Calculated properties

AlAu (R-3m, rhombohedral)
functional: PBE+D4
remark: doubtful: it includes the strain energy of another functional's geometry
relative total energy (P21/m phase taken as zero): 99.92 meV per atom

cubic AlLaO3, +1.12% shear strain between [001] and [110]
functional: PBEsol
electron band mass: 0.52 m₀

FeCs2S2 (Ibam, orthorhombic)
functional: PET-OMat-S (machine-learned potential)
bulk modulus: 17 GPa

Ga4Cu3Ba (P4/mmm, tetragonal), +1% biaxial strain in the (001) plane
functional: PBE
lattice strain Δd/d_0 of the (001) planes: -0.913 %

ZnK6Se4 (P63mc, hexagonal)
functional: PBE
enthalpy of formation: -1.1 eV/atom

TiCrCN (P4/mmm, tetragonal)
functional: LDA
electronic DOS in a window of about ±0.2 eV centered on the Fermi energy: 0.712 states/eV per atom
mean Fermi speed: 3.162 10⁵ m/s
maximum site-projected spin moment: 0.000 μB

Cs2AuTlI6 (P4/mmm), at 8 GPa
functional: r2SCAN
lattice parameter a: 5.600 Å
lattice parameter c: 11.11 Å
ρ: 6.809 g/cm^3
average nearest-neighbor distance: 2.985 Å
shortest center-to-vertex distance in the Au coordination polyhedron: 2.693 Å
distance from gold to the furthest atom in its first coordination sphere: 2.693 Å

Lu8Te (P-62m, hexagonal), -3% uniaxial strain along [11-20]
functional: PBE
atomic volume: 28 Å3/atom
measured: unstrained Lu8Te (P-62m): volume 28.74 Å³/atom (diffraction)

PdSe2 (Pa-3, cubic)
functional: PBE
atomic volume: 21 Å3/atom
measured: PdSe2 (Pbca): volume 21.20 Å³/atom (diffraction)

TaWS3Se (P3m1, trigonal)
functional: PBE+D3(BJ)
enthalpy of formation: -1.0 eV/atom

SnGeSTe (R3m), +3.38% shear strain between [1-100] and [0001]
functional: rev-vdW-DF2
calculated smallest direct gap: 0.230 eV

Si6GeSn5 (P3m1, trigonal)
functional: PBEsol
enthalpy of formation: 0.2 eV/atom

VW2CN2 (Cm)
functional: PBEsol
lattice parameter a: 7.394 Å
b-axis lattice constant: 2.841 Å
lattice parameter c: 5.622 Å
ρ: 13.20 g/cm^3
average nearest-neighbor distance: 2.116 Å
cell angle beta (conventional cell): 102.3 °

Nb4AsP3 (Pmm2, orthorhombic)
functional: r²SCAN+rVV10
remark: doubtful
electronic DOS in a window of about ±0.2 eV centered on the Fermi energy: 0.108 states/eV per atom

Pt4S3Se5 (P3m1, trigonal)
functional: r²SCAN+D3(BJ)
calculated band gap: 0.2 eV

SnPSe3 (P21/c, monoclinic), -2% uniaxial strain along [100]
functional: LDA
atomic volume: 24 Å3/atom
measured: unstrained SnPSe3 (P21/c): volume 25.25 Å³/atom (diffraction)

AlB3As4 (P-6m2, hexagonal)
functional: LDA
atomic volume: 20 Å3/atom

Ti3Mo3C5 (Cm)
functional: rSCAN
electronic DOS in a window of about ±0.4 eV centered on the Fermi energy: 0.385 states/eV per atom

Sn2Pd2TiZr (P-4m2, tetragonal)
functional: HSE06
calculated band gap: 0.8 eV

SnSiO4 (C2, monoclinic), at 3 GPa
functional: LDA
atomic volume: 15 Å3/atom

MoW2Ta (P2/m, monoclinic)
functional: MACE-MPA-0 (machine-learned potential)
atomic volume: 16 Å3/atom

PtSTe (R3m, rhombohedral)
functional: r²SCAN+D3(BJ)
mean Fermi speed: 3.969 10⁵ m/s

TiGe (P63/mmc, hexagonal)
functional: r2SCAN
remark: doubtful
electronic DOS in a window of about ±0.2 eV centered on the Fermi energy: 0.378 states/eV per atom

Al4In4As7Sb (Pm, monoclinic), -0.5% biaxial strain in the (001) plane
functional: HSE06@PBE
calculated band gap: 0.9 eV

Ge3Si (R3m), +2.4% shear strain between [0001] and [11-20]
functional: PBE
remark: without LO-TO splitting
highest Γ-point phonon frequency: 384 cm-1

SnSi5C6 (C2, monoclinic)
functional: GFN1-xTB (tight binding)
bulk modulus: 195 GPa

Al2InSc2N5 (C2/m, monoclinic), +1% biaxial strain in the (010) plane
functional: PBEsol
electron band mass: 0.56 m₀

PbMg (Pmma, orthorhombic), +1.5% biaxial strain in the (001) plane
functional: PBE
calculated band gap: 0.0 eV

CdAuPdPt (P2/m, monoclinic)
functional: PET-OMat-S (machine-learned potential)
atomic volume: 17 Å3/atom

MgZnO2 (R-3m), -1% biaxial strain in the (0001) plane
functional: CHGNet 0.3.0 (machine-learned potential)
atomic volume: 10 Å3/atom

Tl2SiSe3 (P-1, triclinic)
functional: HSE06
calculated band gap: 2.0 eV
measured: Tl2SiSe3 (phase not stated): band gap 2.1 eV

Bi2Te2Se, ultrathin sheet, -1% biaxial strain in its plane
functional: HSE06@PBE
calculated smallest direct gap: 1.728 eV